Calculated properties

Q: What does PBEsol give for BaCaAu2Ag2 (C2/m)?
A: The atomic volume is 24.7 Å³/atom.

Task: estimate the r2SCAN result for SrMnIrAs2 (F222).
Answer: polycrystalline P-wave velocity 3.657 km/s, polycrystalline shear wave velocity 1.792 km/s and Debye temperature from elastic wave velocities 219.8 K

Q: What does HSE06+D3(BJ) give for 1T-titanium(IV) selenide (P-3m1) (+1.5% shear deformation between [1-100] and [0001])?
A: The density of states within about 0.2 eV of the Fermi energy is 0.102 states/eV per atom.

Q: What does r2SCAN+D3(BJ) give for In3AlSe6 (Cm) (remark: without LO-TO splitting)?
A: The highest Γ-point phonon frequency is 443 cm^-1.

Q: What does PBEsol give for AgAl2O3I (Cm)?
A: The density of states within about 0.2 eV of the Fermi energy is 0.075 states/eV per atom.

Q: What does HSE06 give for Cd6S2Te3Se (Cm)?
A: The E_f is -0.65 eV atom⁻¹.

Q: What does vdW-DF give for TiAuZn2 (F-43m) (using the TiPdZn2 cell parameters)?
A: The density of states within about 0.2 eV of the Fermi energy is 0.521 states/eV per atom and the mean Fermi velocity ⟨vF⟩ is 3.832 10⁵ m/s.

Q: What does HSE06 give for Al7As2Sb5 (R3m) (-1% uniaxial strain parallel to [11-20]) (remark: without LO-TO splitting)?
A: The highest Γ-point phonon frequency is 371 cm^-1.

Task: estimate the HSE06 result for AlCuZn2 (P63/mmc).
Answer: computed Eg 0.00 eV

Q: What does PBEsol give for Cs2Co4Se3S (Amm2)?
A: The E_f is -0.56 eV atom⁻¹.

Task: estimate the SG4 result for dilithium tetrachlorozincate (P-42m).
Answer: ⟨ε∞⟩ 2.661, isotropically averaged refractive index n(λ → ∞) 1.631 and signed birefringence (nε − nω) 0.015

Task: estimate the r2SCAN result for Ti4GaC2As (P-6m2).
Answer: electrical resistivity at 300 K 33.8 uOhm cm

Task: estimate the PBEsol result for La2PdCuGe2 (P-6m2) (at p = 6 GPa).
Answer: atomic volume 20.5 Å³/atom

Task: estimate the r2SCAN+D3(BJ) result for TaPtSe3Te (Cm) (-3.6% biaxial strain in (100), no Poisson relaxation).
Answer: mean nearest-neighbour distance 2.530 angstrom, minimum first-shell coordination distance d_min of Ta 2.453 angstrom and maximum first-shell bond length around tantalum 2.943 angstrom

Q: What does PET-OMAD-S+D3(BJ) (machine-learned potential) give for SnSi7C8 (P-4m2) (remark: without LO-TO splitting)?
A: The highest Γ-point phonon frequency is 890 cm^-1.

Task: estimate the HSE06 result for WAlO4 (C2/m) (biaxially strained by +2% in the (001) plane).
Answer: lowest optical phonon frequency at Γ (imaginary shown as negative) 151.2 cm^-1

Task: estimate the PBEsol result for LiZrIrPb (F-43m).
Answer: lowest optical phonon frequency at Γ (imaginary shown as negative) 135.2 cm^-1, Tr(κL)/3 at room temperature 7.416 W/mK, lattice thermal conductivity (κxx + κyy + κzz)/3 at room temperature with one isotope per element 7.503 W/mK, ⟨ε∞⟩ 18.89, isotropically averaged refractive index n(λ → ∞) 4.347 and signed birefringence (nε − nω) 0.000

Q: What does PBEsol give for R-Nb2O5 (C2/m) (+3.6% shear strain between [010] and [001])?
A: The computed smallest direct gap is 2.890 eV.
In experiments on unstrained Nb2O5 (orthorhombic, Pbam), the band gap is 3.5 eV.

Q: What does r2SCAN give for Sc3Mn2Zn (P4/mmm) (remark: doubtful)?
A: The C44 is 60.07 GPa, the Poisson's ratio from the Hill-averaged bulk and shear moduli is 0.235, the polycrystalline P-wave velocity is 5.251 km/s, the polycrystalline shear wave velocity is 3.090 km/s and the Debye temperature from elastic wave velocities is 381.0 K.

Q: What does HSE06 give for Pb2GeSi2 (R-3m) (using the Sn2GeSi2 cell parameters) (remark: doubtful: a control may not isolate what it is meant to, or may not be quite as described)?
A: The density of states within about 0.2 eV of the Fermi energy is 0.181 states/eV per atom.

Q: What does SOGGA give for ScAl3N4 (Amm2) (-2.4% uniaxial strain along [010])?
A: The energy relative to the unstrained structure is 4.554 meV atom⁻¹ and the uniaxial stress (tension positive) is -5.420 GPa.

Task: estimate the LDA result for Mg3Te2S (Cc) (+1.5% biaxial strain in (001), no Poisson relaxation).
Answer: computed Eg 2.08 eV

Q: What does PBEsol give for Mg2STe (I-42d) (at p = 1 GPa)?
A: The computed Eg is 2.48 eV.

Task: estimate the GFN1-xTB (tight binding) result for Pb4SeTe3 (P4/mmm) (biaxially strained by +3% in the (110) plane).
Answer: energy relative to the unstrained structure 43.84 meV atom⁻¹ and average in-plane normal stress (+ tensile, − compressive) 7.383 GPa

Task: estimate the PBEsol result for CaTiN2 (Pmmn).
Answer: computed smallest direct gap 0.613 eV

Q: What does HISS+SOC give for AgHg2GaS4 (I-42m) (+2% biaxial strain in (001), no Poisson relaxation)?
A: The computed smallest direct gap is 1.622 eV, the energy relative to the unstrained structure is 8.174 meV atom⁻¹ and the average in-plane normal stress (+ tensile, − compressive) is 2.671 GPa.

Q: What does SevenNet-l3i5 (machine-learned potential) give for In3Ga2P2Sb3 (R3m) (-0.5% uniaxial strain parallel to [0001])?
A: The atomic volume is 29.6 Å³/atom.

Q: What does GW (G0W0 from r2SCAN) give for 27R-carborundum (R3m) (+1.5% uniaxial strain parallel to [1-100])?
A: The computed Eg is 2.75 eV.
When unstrained SiC (phase not stated) is measured, the band gap is 3.26 eV.

Task: estimate the PBEsol result for Mg4Zn4S5Se3 (R3m).
Answer: isotropically averaged refractive index n(λ → ∞) 2.324

Q: What does r2SCAN give for ScZr2AgCu2Al3 (Amm2)?
A: The electrical resistivity at 300 K is 62.0 uOhm cm.

Task: estimate the r2SCAN result for Au5SiP (P4/mmm).
Answer: density of states within about 0.2 eV of the Fermi energy 0.292 states/eV per atom

Q: What does TM give for Cr3Si-type Ti3Pt?
A: The atomic volume is 15.7 Å³/atom.
In the lab, it shows a volume of 15.91 Å³/atom (diffraction).